Calculated properties

crystal; space group; system; theory; remark; result; experimental value
CuGaO2; Pna21; -1% biaxial strain in the (100) plane; DFT (PBEsol); -; "E_strained − E_unstrained 1.408 meV per atom; mean in-plane stress (negative in compression) -1.951 GPa"; -
wurtzite GaSb; P6_3mc; +1.2% [11-20] uniaxial strain; r2SCAN meta-GGA; -; computed lowest direct bandgap 0.296 eV; GaSb (P63mc): band gap 0.84 eV (nanostructure, monochromated valence EELS onset)
Pb3Sn2O7; I4/mmm; at 10 GPa; DFT (PBEsol); -; "cell length a 3.992 angstrom; c-axis lattice parameter 20.42 angstrom; calculated density 9.908 g/cm3; average nearest-neighbor distance ⟨d_NN⟩ 2.126 angstrom; shortest O–X distance (X in the first shell) 1.997 angstrom; distance from oxygen to the furthest atom in its first coordination sphere 2.041 angstrom"; -
InCo; Pm-3m; -; DFT (PBEsol); -; "density of states within about 0.2 eV of the Fermi energy 0.673 states/eV per atom; mean magnitude of the group velocity on the Fermi surface 3.694 10⁵ m/s; electron spin polarization in an energy window around E_F 31.73 %; G_VRH 55.14 GPa; isotropic Young's modulus in the Voigt–Reuss–Hill (VRH) scheme 147.4 GPa; C11 183.9 GPa"; -
SrAl2ZrO6; Imm2; +1.6% biaxial strain in the (001) plane, other dimensions held; DFT (PBE); -; "harmonic mean of the directional hole effective masses 1.253 m0; E_strained − E_unstrained 5.288 meV per atom; mean in-plane stress (negative in compression) 5.191 GPa"; -
Ge3C; P2/m; -; r2SCAN meta-GGA; without LO-TO splitting; highest phonon wavenumber at q = 0 (without LO–TO splitting) 867 cm⁻¹; -
Mn3CoNi4; Cmmm; -; MACE-MPA-0 (machine-learned potential); doubtful: it relaxed to a cell whose proportions differ from the given one's by over 8%; E_form -0.02 eV/atom; -
GeSi9; I-4; (001) plane strained biaxially by -0.8%; Tersoff (force field); -; atomic volume 20.1 Å3/atom; -
TiGeO4; P-42_1m; -2.25% (001) biaxial strain, out-of-plane dimension fixed; rigid-ion Morse (force field); -; "E_strained − E_unstrained 19.62 meV per atom; mean in-plane stress (negative in compression) -14.85 GPa"; -
InSe; Pnma; -; WC; -; density of states within about 0.2 eV of the Fermi energy 0.263 states/eV per atom; -
NbWCr2N2; P4/nmm; (100) plane strained biaxially by -0.75%; DFT (PBE); -; "c-axis lattice parameter 14.56 angstrom; calculated density 10.39 g/cm3; average nearest-neighbor distance ⟨d_NN⟩ 2.057 angstrom; shortest N–X distance (X in the first shell) 1.970 angstrom; distance from nitrogen to the furthest atom in its first coordination sphere 2.284 angstrom; out-of-plane strain ε_⊥ for the (100) orientation 0.590 %"; -
Sr3ZrTi2O9; P-3m1; strained +2.25% in shear between [11-20] and [0001]; DFT (PBEsol); -; conduction-band effective mass 0.59 m0; -
PbZnTe2; R-3m; -; AM05; -; E_form -0.22 eV/atom; -
Ba2SrTi3O9; Cmmm; (001) plane strained biaxially by -1.5%; DFT (PBEsol); -; "cell length a 5.507 angstrom; b lattice parameter 16.50 angstrom; c-axis lattice parameter 3.992 angstrom; calculated density 5.950 g/cm3; average nearest-neighbor distance ⟨d_NN⟩ 2.110 angstrom; shortest O–X distance (X in the first shell) 1.933 angstrom"; -
layered perovskite Sr2MoO4; I4/mmm; -2.4% uniaxial strain along [110]; DFT (PBEsol); -; mean ε_trans 0.842 %; -
BiNbZr2H6; Amm2; at 1.5 GPa; rVV10; -; density of states within about 0.2 eV of the Fermi energy 0.403 states/eV per atom; -
Ag2CuIn; P3m1; strained +6.75% in shear between [11-20] and [0001]; r²SCAN+rVV10; -; "density of states within about 0.2 eV of the Fermi energy 0.264 states/eV per atom; mean magnitude of the group velocity on the Fermi surface 10.54 10⁵ m/s"; -
Mg3InAlO6; R3m; -; SevenNet-l3i5 (machine-learned potential); without LO-TO splitting; highest phonon wavenumber at q = 0 (without LO–TO splitting) 691 cm⁻¹; -
Ti4SeS7; -; two-dimensional structure; DFT (PBE); -; E_vac − E_F 5.64 eV; -
GaAl2N3; P-3m1; (10-10) plane strained biaxially by +3.6%; DFT (PBEsol); -; atomic volume 9.2 Å3/atom; -
Mg2Cd2SeTe3; R3m; -; PET-MAD-S 1.6 (machine-learned potential); -; atomic volume 32.7 Å3/atom; -
YB4; P4/mbm; -; r2SCAN meta-GGA; -; "cell length a 7.103 angstrom; c-axis lattice parameter 4.019 angstrom; calculated density 4.328 g/cm3; average nearest-neighbor distance ⟨d_NN⟩ 1.904 angstrom"; a = 7.09, c = 4.01 Å (tetragonal D1e), density 4.32 g/cm³ (tetragonal, calculated from the unit cell)
Ag2Cu3NiSn2; R3m; at 3 GPa; vdW-DF-cx; -; atomic volume 15.2 Å3/atom; -
Ag2PbSnO4; P-3m1; at 4 GPa; revPBE; -; density of states within about 0.2 eV of the Fermi energy 0.321 states/eV per atom; -
WMoO6; Pm; +2% (001) biaxial strain, out-of-plane dimension fixed; rev-vdW-DF2; doubtful; conduction-band effective mass 0.98 m0; -
stannite-type Cu2ZnGeTe4; -; +1.5% [001] uniaxial strain; r2SCAN meta-GGA; -; atomic volume 27.3 Å3/atom; -
TiWCo2; P4/mmm; -; PET-OMat-S (machine-learned potential); -; "G_VRH 56.12 GPa; isotropic Young's modulus in the Voigt–Reuss–Hill (VRH) scheme 154.7 GPa; C11 342.8 GPa; C12 111.4 GPa; C13 187.9 GPa; C33 252.3 GPa"; -
MgGdP2; I4_1/amd; -; PBE+U; -; magnetization M 0.00 Bohr magnetons per atom; -
InYB2N4; Pmm2; -; DFT (PBE); -; "calculated density 5.121 g/cm3; average nearest-neighbor distance ⟨d_NN⟩ 1.660 angstrom; cell length a 2.881 angstrom; b lattice parameter 5.413 angstrom; c-axis lattice parameter 5.850 angstrom; average distance from the B site to its 3 nearest neighbors 1.541 angstrom"; -
LuScAl2O6; I-42m; -; DFT (PBEsol); -; lowest ω_opt(Γ) (< 0 if imaginary) -250.1 cm⁻¹; -
Al4P3As; Amm2; (001) plane strained biaxially by -3.6%; DFT-LDA; -; "E_strained − E_unstrained 22.76 meV per atom; mean in-plane stress (negative in compression) -5.033 GPa"; -
LaTe2; Pa-3; -; rVV10; doubtful: it includes the strain energy of another functional's geometry; energy relative to the P4/nmm phase 324.1 meV per atom; -